B20 CoSi [P213] was studied in revTPSS, where its modulus of elasticity in shear (isotropic) equals 134 GPa, its isotropic Young's modulus equals 341 GPa, its isotropic transverse contraction ratio equals 0.274, its elastic stiffness constant C11 equals 430 GPa, its elastic stiffness constant C12 equals 162 GPa and its elastic stiffness constant C13 equals 162 GPa. Measurements on it find a C11 of 354.3 GPa (single crystal, 6.5 K, sound velocities) and a C12 of 131.3 GPa (single crystal, 300 K).